Computed values

PBE0 predicts that Li1 Nb3 O8 in P21/c has an enthalpy of formation of -2.7 eV/atom. r2SCAN+D4 gives GdIr2 in Fd-3m an enthalpy of formation of -0.8 eV/atom. Experimentally, GdIr2 (Fd-3m) has a formation enthalpy of -210 kJ/mol (powder, direct synthesis calorimetry). r²SCAN predicts that Al3 H3 Mn2 O14 Si3 in P21/m has an enthalpy of formation of -2.6 eV/atom. PBE predicts that wurtzite InN has an enthalpy of formation of 0.1 eV/atom. Experiment gives InN (P63mc) a formation enthalpy of -4.8 kcal/mol (298 K). r2SCAN+D3 gives brownmillerite-type Ca2Fe2O5 an enthalpy of formation of -2.5 eV/atom. Measurements on Ca2Fe2O5 (Pnma) find a formation enthalpy of -511.3 kcal/mol (298 K). optB86b-vdW gives Bi1 Cs1 Ge1 S4 in P21/c an enthalpy of formation of -0.7 eV/atom. PBEsol gives La3 Si2 in P4/mbm an enthalpy of formation of -0.7 eV/atom. SCAN predicts that cubic BP has an enthalpy of formation of -0.5 eV/atom. When BP (F-43m) is measured, the formation enthalpy is -115 kJ/mol (give or take 0.024, from β-rhombohedral boron and white phosphorus, at 298 K, by fluorine combustion calorimetry).